DFT results

r2SCAN meta-GGA gives Ti6CN3 in P21/m, monoclinic a V/N of 11.1 Å3/atom.

r2SCANh predicts that CaSiP2 in Fdd2 has a V/N of 21.8 Å3/atom.

r2SCAN meta-GGA predicts that AgAl3As2S2 in P-4m2, tetragonal has a V/N of 22.1 Å3/atom.

HSE06 hybrid DFT predicts that CaMg3S4 in Pmn21, orthorhombic has a V/N of 24.5 Å3/atom.

r2SCAN+U predicts that Cu2Ti3O7 in P-1, triclinic has a V/N of 12.3 Å3/atom.

r2SCAN+rVV10 gives Ga3IO8 in P-421m, tetragonal a V/N of 10.3 Å3/atom.

r2SCAN meta-GGA gives LiBaAl3N4 in P-1, triclinic a V/N of 12.1 Å3/atom.

r2SCAN+rVV10 gives Ba4Bi3 in I-43d, cubic a V/N of 42.5 Å3/atom. In the lab, it shows a volume of 41.94 Å³/atom (diffraction).

r2SCAN+U gives MoO3 in Pnma, orthorhombic a V/N of 13.1 Å3/atom. In the lab, MoO3 (P21/c) shows a volume of 13.18 Å³/atom (diffraction).

r2SCAN meta-GGA gives RhBi3 in Pnma, orthorhombic a V/N of 27.7 Å3/atom.

r2SCAN meta-GGA gives AcVO4 in Pnma, orthorhombic (spin-restricted) a V/N of 14.3 Å3/atom.

r2SCAN+rVV10 gives LiHg2GaTe4 in I-4, tetragonal a V/N of 31.8 Å3/atom.

r2SCAN meta-GGA gives Sr2BiVO6 in Cmc21 a V/N of 16.6 Å3/atom.

HSE06 hybrid DFT gives UW9O30 in Pmma a V/N of 14.2 Å3/atom.

r2SCAN meta-GGA predicts that Ag14RhI3F12 in C2/m has a V/N of 16.4 Å3/atom.

HSE06 hybrid DFT predicts that Ca2Cu6Pt7AuO24 in P-1 has a V/N of 10.5 Å3/atom.

r2SCAN meta-GGA gives LaYTi2S6 in P21/m, monoclinic (spin-restricted) a V/N of 20.4 Å3/atom.

r2SCAN meta-GGA predicts that Zr2SiAsSe2 in Pmmm, orthorhombic has a V/N of 20.5 Å3/atom.

r2SCAN meta-GGA predicts that ZrNbGe in P4/nmm, tetragonal has a V/N of 18.7 Å3/atom.

r2SCAN+D4 predicts that NbS2Cl2 in C2/m has a V/N of 22.0 Å3/atom. Experimentally, it has a volume of 21.75 Å³/atom (diffraction).

r2SCAN+rVV10 gives Hf2TeSe3 in P-3m1, trigonal a V/N of 26.9 Å3/atom.

r2SCAN+U gives Ag8Mn7PoF48 in P1 a V/N of 13.1 Å3/atom.

r2SCAN+rVV10 gives Be2W3P4N12 in Cmcm a V/N of 9.7 Å3/atom.

r2SCAN meta-GGA gives NiAu31Tl15GeAs4P28 in Pm, monoclinic a V/N of 21.5 Å3/atom.

r2SCAN meta-GGA gives Ta5W17GeSb in P4mm, tetragonal a V/N of 16.6 Å3/atom.

r2SCAN meta-GGA predicts that S3O7 in P1, triclinic has a V/N of 17.1 Å3/atom.

r2SCAN meta-GGA predicts that Zr8C5O4 in Immm, orthorhombic has a V/N of 13.2 Å3/atom.

PBE0 predicts that MoGa2 in Fddd, orthorhombic has a V/N of 15.1 Å3/atom.

r2SCAN+U predicts that Ba2Sr3V3O13 in P63/m, hexagonal has a V/N of 16.4 Å3/atom.

r2SCAN+rVV10 predicts that ScInSe2 in R-3m has a V/N of 27.1 Å3/atom.

r2SCAN meta-GGA predicts that NpHfC2 in R-3m has a V/N of 14.0 Å3/atom.

r2SCAN+rVV10 predicts that NaSnP in R-3m, rhombohedral has a V/N of 23.6 Å3/atom.